Computed values

- Mg3Cd2ZnS6 (P-4m2): r2SCAN theoretical minimum vertical band gap 2.769 eV
- GaInN2 (Pmn2_1): TPSSh theoretical minimum vertical band gap 0.909 eV; vs experiment: In0.5Ga0.5N (alloy, wurtzite, P63mc): band gap 1.75 eV (film, 295 K, optical absorption)
- GaAlS2Se (Cm), +2.4% uniaxial deformation along [010]: HSE06 theoretical minimum vertical band gap 3.066 eV
- MnAlGe (I4mm), on the lattice of MnAlSi: HISS theoretical minimum vertical band gap 2.869 eV
- Ta2WO8 (Cm), on the lattice of V2WO8: r2SCAN0 theoretical minimum vertical band gap 4.580 eV
- InAl2NP2 (Imm2), +3% biaxial strain in the (001) plane: PBEsol theoretical minimum vertical band gap 0.879 eV
- SnSiGe2 (P3m1): HSE06 theoretical minimum vertical band gap 0.224 eV
- SiGe2S6 (Fdd2): RS-DDH theoretical minimum vertical band gap 4.098 eV
- BiSeCl (P3m1): HSE06+D3 theoretical minimum vertical band gap 2.060 eV
- Mg2CdZn3Te6 (P3m1), biaxially strained by +2.4% in the (0001) plane, cell otherwise fixed: LDA theoretical minimum vertical band gap 1.085 eV
- BaMgO2 (P4/nmm): HSE06 theoretical minimum vertical band gap 4.226 eV
- SnSSe (I4_1md), uniaxially strained by +1.5% along [110], zero transverse strain: HSE06 theoretical minimum vertical band gap 1.505 eV
- CuInSTe (I2_12_12_1): revM11 theoretical minimum vertical band gap 5.137 eV
- AgTaO3 (C2/m), (010) in-plane biaxial strain of +1.6%: PBEsol theoretical minimum vertical band gap 1.775 eV
- Al2TeSe4 (I4/m), at 0.5 GPa: LDA (remark: doubtful: the k-points may have missed a band edge, or a crossing of bands) theoretical minimum vertical band gap 1.614 eV
- YScAl2O6 (R-3): DD-RSH-CAM theoretical minimum vertical band gap 8.422 eV
- CaCd2Ga2N4 (Cm), with the lattice vectors of CaMg2Ga2N4: DD-PBE0+SOC theoretical minimum vertical band gap 1.625 eV
- LiSrP (P6_3/mmc), with the lattice vectors of LiSrAs: HSE06 theoretical minimum vertical band gap 2.147 eV, median of the energy distribution of optical transitions 4.639 eV
- CsK2P (Fm-3m), with the lattice vectors of RbK2P: r2SCAN+D3(BJ) theoretical minimum vertical band gap 1.844 eV
- Cs4SeTe (R-3m): r2SCAN+D3(BJ) theoretical minimum vertical band gap 2.400 eV
- GaAl3Sb4 (P-43m): GW (G0W0@r2SCAN) theoretical minimum vertical band gap 1.421 eV
- NaRb2TlCl6 (R-3): evGW@r2SCAN theoretical minimum vertical band gap 5.432 eV
- Au2GeS3 (Cc): GW (G0W0@r2SCAN) theoretical minimum vertical band gap 0.904 eV
- In5SnSb3Te (P1), uniaxially strained by -3.6% along [010], zero transverse strain: HSEsol theoretical minimum vertical band gap 0.266 eV
- Sr3BSbO3 (P6_3/mmc): HSE06 theoretical minimum vertical band gap 3.020 eV
- CsPN2 (Fd-3m): SCAN theoretical minimum vertical band gap 3.227 eV
- ZnYGaSe2STe (P1), with the lattice vectors of ZnInGaSe2STe: r2SCAN theoretical minimum vertical band gap 2.363 eV
- α-Ga4GeO8: HSE06 theoretical minimum vertical band gap 4.268 eV
- AuInI4 (I-4), with the lattice vectors of AgInI4: SCAN+rVV10 theoretical minimum vertical band gap 1.665 eV
- CdGe2Br6 (C2/m): r2SCAN+rVV10+SOC theoretical minimum vertical band gap 2.819 eV
- CdZn4Se5 (R3m): revM11 (remark: doubtful: the k-mesh, or the interpolation on it, may be too coarse) theoretical minimum vertical band gap 7.553 eV; vs experiment: Cd0.2Zn0.8Se (alloy, zincblende, F-43m): band gap 2.37 eV (film, 300 K, spectroscopic ellipsometry)
- orthorhombic V2O5 (Pmmn), (001) in-plane biaxial strain of -1%: HSE06 theoretical minimum vertical band gap 3.829 eV; vs experiment: unstrained V2O5 (Pmmn): smallest direct gap 2.3 eV (powder, diffuse reflectance)